Calculated properties

AgPt₃O₄ in Cmmm, orthorhombic / the learned potential PET-MAD, at its own relaxed structure and not DFT's / MLIP-relaxed volume: 12.53 Å3/atom / formation energy from a machine learning potential at its own optimized geometries: -0.454 eV atom⁻¹ / MLIP energy above competing phases (MLIP-relaxed structures): 50 meV atom⁻¹
NiTh₅BN₃ in Amm2, orthorhombic / the learned potential PET-OMATPES, at its own relaxed structure and not DFT's / MLIP-relaxed volume: 18.44 Å3/atom / formation energy from a machine learning potential at its own optimized geometries: -1.117 eV atom⁻¹ / MLIP energy above competing phases (MLIP-relaxed structures): 93 meV atom⁻¹
CuPtMo₃S₈ in R3m, rhombohedral / the learned potential PET-MAD, at its own relaxed structure and not DFT's / MLIP-relaxed volume: 17.83 Å3/atom / formation energy from a machine learning potential at its own optimized geometries: -0.667 eV atom⁻¹ / MLIP energy above competing phases (MLIP-relaxed structures): 133 meV atom⁻¹
Be₅P₆ in Pnn2, orthorhombic / the learned potential PET-MAD, at its own relaxed structure and not DFT's / MLIP-relaxed volume: 15.06 Å3/atom / formation energy from a machine learning potential at its own optimized geometries: -0.175 eV atom⁻¹ / MLIP energy above competing phases (MLIP-relaxed structures): 196 meV atom⁻¹
rhodium monosilicide in Pnma, orthorhombic / the learned potential PET-MAD, at its own relaxed structure and not DFT's / MLIP-relaxed volume: 13.74 Å3/atom / formation energy from a machine learning potential at its own optimized geometries: -0.842 eV atom⁻¹ / MLIP energy above competing phases (MLIP-relaxed structures): -49 meV atom⁻¹; vs measured: RhSi (P213): formation enthalpy = -122.17 kJ/mol, or -0.63312 eV/atom; RhSi (P21/c): volume = 13.04 Å³/atom (diffraction)
TaAu in P4/nmm / the learned potential PET-MAD, at its own relaxed structure and not DFT's / MLIP-relaxed volume: 17.55 Å3/atom / formation energy from a machine learning potential at its own optimized geometries: -0.136 eV atom⁻¹ / MLIP energy above competing phases (MLIP-relaxed structures): 9 meV atom⁻¹
HfNi₂N in P2₁/m, monoclinic / the learned potential PET-OMATPES, at its own relaxed structure and not DFT's / MLIP-relaxed volume: 11.52 Å3/atom / formation energy from a machine learning potential at its own optimized geometries: -0.912 eV atom⁻¹ / MLIP energy above competing phases (MLIP-relaxed structures): 75 meV atom⁻¹
MoIrAl₃ in P4/nmm, tetragonal / the learned potential PET-MAD, at its own relaxed structure and not DFT's / MLIP-relaxed volume: 16.20 Å3/atom / formation energy from a machine learning potential at its own optimized geometries: -0.482 eV atom⁻¹ / MLIP energy above competing phases (MLIP-relaxed structures): 169 meV atom⁻¹
In₁₀B₁₁ in Cm, monoclinic / the learned potential PET-MAD, at its own relaxed structure and not DFT's / MLIP-relaxed volume: 17.66 Å3/atom / formation energy from a machine learning potential at its own optimized geometries: 0.175 eV atom⁻¹ / MLIP energy above competing phases (MLIP-relaxed structures): 175 meV atom⁻¹
EuNi₃N₃ in Pmmm, orthorhombic / the learned potential PET-OMATPES, at its own relaxed structure and not DFT's / MLIP-relaxed volume: 15.78 Å3/atom / formation energy from a machine learning potential at its own optimized geometries: -0.233 eV atom⁻¹ / MLIP energy above competing phases (MLIP-relaxed structures): 129 meV atom⁻¹
Ga₁₈Se₅ in P-1, triclinic / the learned potential PET-MAD, at its own relaxed structure and not DFT's / MLIP-relaxed volume: 22.48 Å3/atom / formation energy from a machine learning potential at its own optimized geometries: -0.244 eV atom⁻¹ / MLIP energy above competing phases (MLIP-relaxed structures): 59 meV atom⁻¹
La2SbO5 in P1 / the learned potential PET-MAD, at its own relaxed structure and not DFT's / MLIP-relaxed volume: 15.57 Å3/atom / formation energy from a machine learning potential at its own optimized geometries: -2.836 eV atom⁻¹ / MLIP energy above competing phases (MLIP-relaxed structures): 159 meV atom⁻¹